DFT results

## GeSi6C in Pm, no. 6, +0.8% uniaxial strain along [010]
MACE-MPA-0 (machine-learned potential) results
volume: 18.0 Å³ per atom

## beta-ZnPd in P4/mmm, no. 123
PBE results
density of states within about 0.2 eV of the Fermi level: 0.225 states/eV per atom
mean Fermi velocity: 10.48 10⁵ m/s

## Zr2TaNbN4 in Pmm2, +1% biaxial strain in the (001) plane
PET-MAD-S 1.6 (machine-learned potential) results
energy relative to the unstrained cell: 3.864 meV/atom
mean in-plane stress, positive in tension: 5.402 GPa

## TiCs3F7 in P4/mbm, no. 127
PET-MAD-S 1.6 (machine-learned potential) results
volume: 20.2 Å³ per atom
observed: volume = 20.60 Å³/atom (diffraction)

## spinel MnO2
HSE06 results
computed band gap: 3.15 eV
observed: MnO2 (phase not stated): band gap = 0.25 eV

## zinc blende ZnTe, +1% biaxial strain in the (111) plane
PBE results
remark: doubtful
mean electronic relative permittivity: 9.226
observed: unstrained ZnTe (sphalerite, F-43m): electronic permittivity = 7.28

## TiSi2O6 in C2, no. 5, at 10 GPa
PBE results
longest distance from O to its first shell of neighbours: 1.807 Å
change in volume: -23.11 %

## cubic Ba2BiTaO6 in Fm-3m, +1.6% biaxial strain in the (001) plane
PET-OMAD-S (machine-learned potential) results
volume: 16.1 Å³ per atom

## NbHfO4 in P-4m2, no. 115, -3.6% uniaxial strain along [110], other dimensions held
PBE results
mean distance to the nearest neighbour: 2.035 Å
shortest distance from Hf to its first shell of neighbours: 2.044 Å
longest distance from Hf to its first shell of neighbours: 2.044 Å

## Al4TiCo2 in Cm, no. 8, -2.25% uniaxial strain along [001], other dimensions held
SCAN results
density of states within about 0.2 eV of the Fermi level: 0.519 states/eV per atom

## RuCa2O4 in Cmce, no. 64, -2% biaxial strain in the (001) plane
PBEsol results
magnetic moment: 0.16 μB per atom

## hexagonal CdTe in P63mc, no. 186
PBE results
elastic Debye temperature: 155.2 K
observed: CdTe (zincblende, F-43m): Debye temperature = 160 K (calorimetric, low-temperature limit)

## TiZrPb2O6 in P4/mmm, no. 123
PBE results
formation energy: -2.37 eV per atom

## Ga2AlSbAs2 in P3m1
r2SCAN+D3(BJ) results
formation energy: -0.34 eV per atom

## PdW2NbSi5 in Cm, no. 8
PET-OMat-S (machine-learned potential) results
volume: 14.5 Å³ per atom

## CeCo2SnGe in I4mm
PBE results
remark: doubtful
density of states within about 0.2 eV of the Fermi level: 1.524 states/eV per atom
spin polarisation near the Fermi level: 35.11 %

## zinc blende AlP, +3% biaxial strain in the (111) plane, other dimensions held
HSE06@PBE results
computed band gap: 2.24 eV
observed: unstrained AlP (F-43m): band gap = 2.5 eV

## Ti2P2As3Cl3 in Cm, no. 8
r2SCAN results
remark: doubtful: it includes the strain energy of another functional's geometry
formation energy: -0.66 eV per atom

## trirutile-type Bi2MgO6
MACE-MPA-0 (machine-learned potential) results
volume: 13.4 Å³ per atom

## TiMo2HfO8 in P2/m, no. 10, +1% uniaxial strain along [001]
PBEsol results
density of states within about 0.4 eV of the Fermi level: 0.448 states/eV per atom
spin polarisation near the Fermi level: 73.14 %
largest spin moment on one atom: 0.952 μB
energy relative to the unstrained cell: 0.509 meV/atom
uniaxial stress, positive in tension: 1.228 GPa

## KAuS in Cmcm
PBEsol0 results
computed band gap: 3.33 eV

## cubic perovskite BaMoO3 in Pm-3m
r2SCAN results
Poisson's ratio (Hill average): 0.279
longitudinal speed of sound in a polycrystal: 6.809 km/s
transverse speed of sound in a polycrystal: 3.770 km/s
elastic Debye temperature: 529.3 K

## PbSnI4 in R-3m, +1.5% biaxial strain in the (0001) plane, other dimensions held
rev-vdW-DF2 results
energy relative to the unstrained cell: 1.970 meV/atom
mean in-plane stress, positive in tension: 0.498 GPa

## FeN in P63/mmc, no. 194
PBE results
lattice constant a: 2.734 Å
lattice constant c: 4.995 Å
density: 7.175 g/cm³
mean distance to the nearest neighbour: 2.013 Å
observed: a = 2.757, c = 4.428 Å (diffraction)

## WTaP2I2 in P-6m2
rev-vdW-DF2 results
density of states within about 0.2 eV of the Fermi level: 0.827 states/eV per atom

## VTaTi6C4 in Cm, no. 8, at 3 GPa
PBE results
lattice constant a: 10.43 Å
lattice constant b: 6.005 Å
lattice constant c: 6.017 Å
density: 6.101 g/cm³
mean distance to the nearest neighbour: 2.071 Å
shortest distance from Ti to its first shell of neighbours: 2.077 Å

## YLaO3 in P3m1, no. 156
LDA results
computed band gap: 4.00 eV

## Ba2SnPbO6 in Fm-3m, +0.8% biaxial strain in the (110) plane
CHGNet 0.3.0 (machine-learned potential) results
volume: 15.8 Å³ per atom

## CdHg2Te3 in P3m1
Stillinger-Weber (force field) results
shear modulus (Hill average): 16.15 GPa
Young's modulus (Hill average): 42.99 GPa
elastic constant C11: 66.11 GPa
elastic constant C12: 31.77 GPa
elastic constant C13: 29.47 GPa
elastic constant C33: 68.24 GPa

## AlInPSb in P3m1, no. 156, +1% biaxial strain in the (10-10) plane
PBE results
volume: 28.3 Å³ per atom

## TaSSe in P-6m2, no. 187, on the lattice of MoSSe
LDA results
density of states within about 0.2 eV of the Fermi level: 0.927 states/eV per atom

## LaCeTe6, 2D sheet, +1% biaxial strain in its plane
HSE06 results
remark: doubtful
magnetic moment: 0.12 μB per atom